TiReS3Se (P3m1) / HSE06+D3(BJ) / atomic volume: 17.6 Å3/atom
Sr₆SiO₈ (#225) / rigid-ion Morse (force field) / atomic volume: 16.7 Å3/atom
Cs₅HBr₃F (#8) / DFT-r2SCAN / atomic volume: 41.0 Å3/atom
Ta₂SiGe (#65) / DFT-PBEsol / atomic volume: 15.9 Å3/atom
In2TeS (P1) / rVV10 / atomic volume: 29.9 Å3/atom
MnMgC₂O₆ (#148), -0.5% equibiaxial strain in (101̄0) / DFT-PBEsol / atomic volume: 9.6 Å3/atom
HfW (P4/nmm) / DFT-HSE06 / atomic volume: 18.9 Å3/atom
K₄Se₃S (#156) / AM05 / atomic volume: 33.6 Å3/atom
GaIn₃Sc₃N₇ (#160) / DFT-r2SCAN / atomic volume: 11.6 Å3/atom
TaW3 (Immm) / r2SCAN+SOC / atomic volume: 16.3 Å3/atom
Al₂Fe₂La₂C (#12), -0.8% equibiaxial strain in (001) / DFT-HSE06 / atomic volume: 18.8 Å3/atom
KCsBrI (#160) / DFT-r2SCAN / atomic volume: 46.6 Å3/atom
Zn₂Cu₂Ca₃P₄ (#164) / DFT-r2SCAN / atomic volume: 18.6 Å3/atom [measured: volume 18.71 Å³/atom (diffraction)]
Cu3Au-type Ni₃Mn, +1.6% equibiaxial strain in (001) / MACE-MPA-0 (machine-learned potential) / atomic volume: 11.6 Å3/atom [measured: unstrained Ni3Mn (Pm-3m): volume 11.60 Å³/atom (diffraction)]
Ga₄CuAg (#123) / MACE-MPA-0 (machine-learned potential) / atomic volume: 18.4 Å3/atom
calcite (calcium carbonate) / DFT-HSE06 / atomic volume: 12.4 Å3/atom [measured: volume 12.25 Å³/atom (diffraction)]
ScTi2Si2 (P4/mbm) / DFT-r2SCAN / atomic volume: 16.2 Å3/atom
Rh₂FeNb₃ (#123) / DFT-HSE06 (remark: doubtful) / atomic volume: 15.4 Å3/atom
NbMg₄SO₄ (#87) / MACE-MPA-0 (machine-learned potential) / atomic volume: 11.6 Å3/atom
MnTlF₆ (#148) / PET-OMat-S (machine-learned potential) / atomic volume: 15.5 Å3/atom
silicon-III, uniaxially strained by +1.2% along [111] / DFT-PBEsol / atomic volume: 18.1 Å3/atom [measured: unstrained Si (Ia-3): volume 18.26 Å³/atom (diffraction)]
anosovite-type tantalum(V) nitride / PET-OMat-S (machine-learned potential) / atomic volume: 13.0 Å3/atom [measured: volume 12.73 Å³/atom (diffraction)]
YCdAsSe (#160) / DFT-PBEsol / atomic volume: 30.6 Å3/atom
Ga₂Cd₂AuAgTe₆ (#1) / B3LYP / atomic volume: 34.0 Å3/atom
Ca₃SiO (#74) / DFT-HSE06 / atomic volume: 20.8 Å3/atom [measured: Ca3SiO (Pnma): volume 20.98 Å³/atom (diffraction)]
Mn₂Sr₂OS₂F₂ (#139) / DFT-r2SCAN / atomic volume: 16.9 Å3/atom
zinc-blende mercury selenide, -2% equibiaxial strain in (111) / DFT-r2SCAN / atomic volume: 29.1 Å3/atom [measured: unstrained HgSe (F-43m): volume 28.07 Å³/atom (diffraction)]
W₃NiB₄ (#8) / DFT-HSE06 / atomic volume: 9.9 Å3/atom
Ba2Rh2Si (R-3m) / DFT-r2SCAN / atomic volume: 30.3 Å3/atom
Cu2CdSnS2Se2 (C2) / AM05 / atomic volume: 22.5 Å3/atom
AlGa₃AsSb₃ (#25) / PET-MAD-S 1.6 (machine-learned potential) / atomic volume: 27.3 Å3/atom
In₄IrCoSr₂ (#38) / PET-OMat-S (machine-learned potential) / atomic volume: 24.4 Å3/atom